| formula | symmetry | case | method | result | observed |
|---|---|---|---|---|---|
| W₂MoSi₆ | Fmmm | - | DFT-PBE | cell volume per atom 13.6 Å³ per atom | - |
| MnFe3 | C2/m | - | DFT-PBE | total magnetic moment per atom 0.00 μB per atom | - |
| ScGaAlN₃ | P3m1 | - | DFT-PBEsol | bulk elastic modulus 231 GPa | - |
| LuSc₂N₃ | Immm | +1.6% uniaxial strain parallel to [001] | DFT-PBE | lowest optical phonon frequency at Γ (imaginary shown as negative) 154.8 cm-1 | - |
| RbLaF₄ | R3̄m | biaxially strained by +1.6% in the (0001) plane, cell otherwise fixed | DFT (LDA) | computed E_g^dir 6.563 eV | - |
| W₃MoS₄Se₄ | Cm | sheared by +3% between the [001] and [010] axes | GFN1-xTB (tight binding) | E_strained − E_unstrained 3.790 meV/atom; tangential stress 2.248 GPa | - |
| NbTiSiGe | Pmmm | - | optB88-vdW | cell volume per atom 16.3 Å³ per atom | - |
| cubic aluminum nitride | F4̄3m | at a pressure of 3 GPa | WC | electron band mass 0.37 m0 | - |
| KMgP | P4/nmm | (110) in-plane biaxial strain of -4.5% | DFT (r2SCAN) | static relative permittivity 9.6 | - |
| ZnSnO3 | R3m | +1.2% biaxial strain in the (0001) plane | rev-vdW-DF2 | lowest optical phonon frequency at Γ (imaginary shown as negative) 117.2 cm-1 | - |
| beta-lithium metatitanate | - | (100) in-plane biaxial strain of -1% | DFT-PBE | cell volume per atom 8.9 Å³ per atom | unstrained Li2TiO3 (C2/c): volume 8.86 Å³/atom (diffraction) |
| BST50 | Pm | (100) in-plane biaxial strain of +2.4% | MACE-MPA-0 (machine-learned potential) | cell volume per atom 13.1 Å³ per atom | - |